Computed values

LDA predicts that LiSbSe2 (R-3m) has a mean atomic volume of 22 A^3/atom. HSE06 predicts that the Co-Pt-Ni compound Co2Pt2Ni3 (C2/m) (uniaxially strained by +1.6% along [010]) (remark: doubtful: it relaxed to a cell whose proportions differ from the given one's by over 8%) has a mean atomic volume of 13 A^3/atom. PET-OMat-S (machine-learned potential) predicts that NiWO4 (P2/c) (at 6 GPa) has a mean atomic volume of 11 A^3/atom. Experimentally, NiWO4 (P2/c) at ambient pressure has a volume of 10.65 Å³/atom (diffraction). r2SCAN+D3(BJ) predicts that C6H14AgN4O12 (P-1) (-1% (001) biaxial strain) has a mean atomic volume of 9 A^3/atom. r2SCAN gives B5PAs3Sb (R3m) a mean atomic volume of 14 A^3/atom. r2SCAN gives YAgGa (C2/m) a mean atomic volume of 21 A^3/atom. PBEsol predicts that the Cr-Co compound Cr8Co (I4/mmm) (+3% (001) biaxial strain) has a mean atomic volume of 12 A^3/atom. OFR2 predicts that Sc4O3 (scandium oxide) (I4/mmm) has a mean atomic volume of 13 A^3/atom.